Sc2NbSi2 in #127, hafnium-on-niobium substitution, 1 in 6; HISS; D(E) averaged from about 0.4 eV below to about 0.4 eV above EF 0.512 states/eV per atom
Pb2CuO3 in #71; vdW-DF-cx; D(E) averaged from about 0.4 eV below to about 0.4 eV above EF 0.178 states/eV per atom
Sr3Nb2O7 in #139; r2SCAN+D3(BJ)-ATM; D(E) averaged from about 0.4 eV below to about 0.4 eV above EF 0.229 states/eV per atom
Si3GeSn2 in P3m1, P substituting for Sn (site 1 of 4), 1 in 12; DFT-LDA; D(E) averaged from about 0.4 eV below to about 0.4 eV above EF 0.185 states/eV per atom
LaRu2Al2B in #123; OFR2; D(E) averaged from about 0.4 eV below to about 0.4 eV above EF 0.397 states/eV per atom
Ir2Co2PtAl5 in #2; MS-B86bl; D(E) averaged from about 0.4 eV below to about 0.4 eV above EF 0.355 states/eV per atom
Pd2Au7CuSn6 in #6; optPBE-vdW; D(E) averaged from about 0.4 eV below to about 0.4 eV above EF 0.349 states/eV per atom
CrRh6Sn in #123, neutral interstitial carbon, 32-atom cell; r2SCAN meta-GGA; D(E) averaged from about 0.4 eV below to about 0.4 eV above EF 0.802 states/eV per atom; spin polarization near EF 21.85 %; max. atomic spin moment ms 2.382 μ_B
Hf4ZrTiN6 in P3, neutral N vacancy, 36-atom cell; DFT (PBEsol); D(E) averaged from about 0.4 eV below to about 0.4 eV above EF 0.302 states/eV per atom
HfZrTa2Ge2 in I4mm, neutral Zr-on-Ta antisite, 30-atom cell; DFT (PBEsol); D(E) averaged from about 0.4 eV below to about 0.4 eV above EF 0.524 states/eV per atom
V5Pd in #12, chromium-on-vanadium substitution (site 2 of 3), 1 in 20; DFT (PBEsol); D(E) averaged from about 0.4 eV below to about 0.4 eV above EF 1.020 states/eV per atom
Ca4CuGa in #97; r2SCAN meta-GGA; D(E) averaged from about 0.4 eV below to about 0.4 eV above EF 0.821 states/eV per atom
NbNiSn in #194, indium-on-tin substitution, 1 in 12; HSE06 hybrid DFT; D(E) averaged from about 0.4 eV below to about 0.4 eV above EF 0.429 states/eV per atom
SrAu4Zn6 in #187, cadmium-on-gold substitution (9-fold site), 8.33% Cd; r2SCAN meta-GGA; D(E) averaged from about 0.4 eV below to about 0.4 eV above EF 0.349 states/eV per atom
GdPt2Si2 in #129; DFT (PBEsol); D(E) averaged from about 0.4 eV below to about 0.4 eV above EF 0.548 states/eV per atom; spin polarization near EF -17.79 %; max. atomic spin moment ms 6.998 μ_B
HfNbCN in #99, phosphorus-on-nitrogen substitution (site 1 of 4), 25% P; HSE06 hybrid DFT; D(E) averaged from about 0.4 eV below to about 0.4 eV above EF 0.267 states/eV per atom
MgYNiCu in #216, neutral copper vacancy, 32-atom cell; HSE06 hybrid DFT; D(E) averaged from about 0.4 eV below to about 0.4 eV above EF 0.546 states/eV per atom
PdAu12In6 in #148; DFT (PBEsol); D(E) averaged from about 0.4 eV below to about 0.4 eV above EF 0.287 states/eV per atom
Ca2BiO4 in #141; HSE06 hybrid DFT; D(E) averaged from about 0.4 eV below to about 0.4 eV above EF 0.333 states/eV per atom
UAsS in #139; PBEsol+SOC (remark: doubtful); D(E) averaged from about 0.4 eV below to about 0.4 eV above EF 1.453 states/eV per atom; max. atomic spin moment ms 1.432 μ_B; largest orbital moment magnitude on any atom 1.848 μ_B [experiment: UAsS (P4/nmm): ordered moment 1.14 μB (for U, neutron diffraction)]
NiSi in Pmmn, Al substituting for Ni, 1 in 16; rev-vdW-DF2; D(E) averaged from about 0.4 eV below to about 0.4 eV above EF 0.351 states/eV per atom
CaCu5-type YCo5; DFT (PBEsol); D(E) averaged from about 0.4 eV below to about 0.4 eV above EF 1.457 states/eV per atom; spin polarization near EF -66.75 %; max. atomic spin moment ms 1.458 μ_B [experiment: ordered moment 1.48 μB (for Co, 290 K, neutron powder diffraction)]
Nb2Ta3Al in #166; mBEEF; D(E) averaged from about 0.4 eV below to about 0.4 eV above EF 0.849 states/eV per atom
Ta2NbWS8 in Pmm2, Br substituting for S (site 4 of 4), 1 in 32; rVV10; D(E) averaged from about 0.4 eV below to about 0.4 eV above EF 0.526 states/eV per atom
Zr3AlC2 MAX phase in #194, zinc-on-aluminum substitution, 1 in 6; DFT (PBEsol); D(E) averaged from about 0.4 eV below to about 0.4 eV above EF 0.382 states/eV per atom
Nb4N5 in #87, hafnium-on-niobium substitution, 25% Hf; HISS; D(E) averaged from about 0.4 eV below to about 0.4 eV above EF 0.112 states/eV per atom
TaWMoSe6 in Cm, neutral Mo-on-Se antisite (site 3 of 6), 27-atom cell; DFT-LDA; D(E) averaged from about 0.4 eV below to about 0.4 eV above EF 0.332 states/eV per atom
NbMo2Se2Te4 in #156; rev-vdW-DF2; D(E) averaged from about 0.4 eV below to about 0.4 eV above EF 0.508 states/eV per atom
Mg2IrCuO6 in #146, neutral magnesium vacancy (site 1 of 2), 40-atom cell; r2SCAN+SOC; D(E) averaged from about 0.4 eV below to about 0.4 eV above EF 0.526 states/eV per atom
RuIr3Co2 in #2; vdW-DF-cx (remark: not the ground state); D(E) averaged from about 0.4 eV below to about 0.4 eV above EF 1.280 states/eV per atom; spin polarization near EF -1.17 %; max. atomic spin moment ms 0.850 μ_B
TiWRu3CoNi2 in #115; DFT-LDA; D(E) averaged from about 0.4 eV below to about 0.4 eV above EF 0.943 states/eV per atom
Mn2AlB2 in P4/mbm, Fe substituting for Mn, 1 in 12; DFT (PBEsol); D(E) averaged from about 0.4 eV below to about 0.4 eV above EF 0.534 states/eV per atom; spin polarization near EF 30.94 %; cell spin magnetic moment 6.416 μ_B; max. atomic spin moment ms 1.234 μ_B